First-principles data

## Al3SbO7 (space group R3m)
PBEsol+D3(BJ) results
computed lowest direct bandgap: 1.577 eV

## CdI2-type hafnium(IV) selenide, shear strain of +2.25% between the [11-20] and [1-100] directions
ωB97X results
computed lowest direct bandgap: 6.352 eV
measured: unstrained HfSe2 (1T, P-3m1): smallest direct gap 2.02 eV (reflectivity)

## MgZnGeSiAs4 (space group I-4), +2.4% uniaxial strain along [110], other dimensions held
PBEsol+D3(BJ) results
computed lowest direct bandgap: 0.738 eV

## C6H12N2PdS4 (space group P-1), (100) biaxial strain, ε = -3%
DSH results
computed lowest direct bandgap: 4.943 eV